Computed values

[AM05] Ba2O15P5Rb in Pc: calculated E_g^dir = 5.42 eV
[HSE06] CdSc2S4 in Fd-3m: calculated band gap = 1.98 eV [experimental value: optical gap = 2.3 eV (spinel, optical absorption)]
[r2SCAN0] Au2K2S4Sn in P-1, on the r2SCAN+rVV10 structure: calculated E_g^dir = 3.84 eV
[r2SCAN with spin-orbit coupling, by independent particles and with the shift to HSE06's gap] CsCl-type CsI in Pm-3m, on the r2SCAN+rVV10 structure: high-frequency dielectric constant ε_∞ = 3.37 [experimental value: electronic permittivity = 3.09 (CsCl type)]
[HSEsol] D022 Al3V in I4/mmm: mean atomic volume = 14.1 Å3/atom
[LDA] perovskite F3KMg: lattice constant a = 3.908 Å [experimental value: a = 4.003 Å (parascandolaite)]
[vdW-DF3-opt2] Cu2Y in Imma: elastic stiffness c33 = 130 GPa, elastic stiffness c44 = 17.7 GPa, elastic stiffness c66 = 18.2 GPa
[BLYP] calcite-type BFeO3: mean atomic volume = 9.4 Å3/atom [experimental value: volume = 8.95 Å³/atom (diffraction)]